First-principles data

Li2NiH4 in I4/mmm, tetragonal, on the lattice of Li2PdH4 by GW (G₀W₀@PBE) → calculated direct band gap 1.832 eV
Cu2CdSnO4 in P-3m1, +1.5% biaxial strain in the (0001) plane, other dimensions held by LDA → total magnetic moment per atom 0.1 μB per atom
Co3IrSi4 in R3, rhombohedral by SevenNet-l3i5 (machine-learned potential) → Voigt–Reuss–Hill shear modulus 67.08 GPa, Young's modulus (Voigt–Reuss–Hill average) 182.8 GPa, stiffness matrix element C11 318.7 GPa, stiffness matrix element C12 170.9 GPa, stiffness matrix element C13 171.0 GPa, stiffness matrix element C33 326.4 GPa
HfO2 in P42/nmc by revPBE (remark: without LO-TO splitting) → top zone-centre optical mode 639 cm⁻¹; vs experiment: HfO2 (P21/c): highest zone-centre phonon 773 cm⁻¹ (Raman scattering)
PbGeCSi in P3m1, trigonal, -3.6% biaxial strain in the (0001) plane by PBE (remark: doubtful: it includes the strain energy of another functional's geometry) → strain energy per atom 72.54 meV atom⁻¹
alpha2-Ti3Al, -2.25% biaxial strain in the (0001) plane, other dimensions held by PBEsol → calculated band gap 0.0 eV; vs experiment: unstrained Ti3Al (P63/mmc): band gap 0 eV (metallic, no gap)
NaVOH3 in P-1, triclinic by PBE (remark: not the ground state) → mean atomic volume 11 Å^3/atom
BaSr2Zr3O9 in P-3m1, trigonal, on the lattice of BaSr2Ti3O9 by HSE06 → calculated direct band gap 5.215 eV
Ga2AlN3 in P3m1, trigonal, -1.5% biaxial strain in the (0001) plane, other dimensions held by HSE06@PBE → calculated direct band gap 3.857 eV; vs experiment: Ga2AlN3 (alloy, P63mc): band gap 4.09 eV (film, photoluminescence peak)
Ca2ZrSnO6 in P4/mmm, tetragonal by SevenNet-l3i5 (machine-learned potential) → stiffness matrix element C44 64.13 GPa
In3Al3N4P2 in P3m1, trigonal by PBE → mean atomic volume 16 Å^3/atom
rutile FeF2 in P4_2/mnm, tetragonal by PBE (remark: not the ground state) → mean atomic volume 13 Å^3/atom; vs experiment: volume 12.17 Å³/atom (diffraction)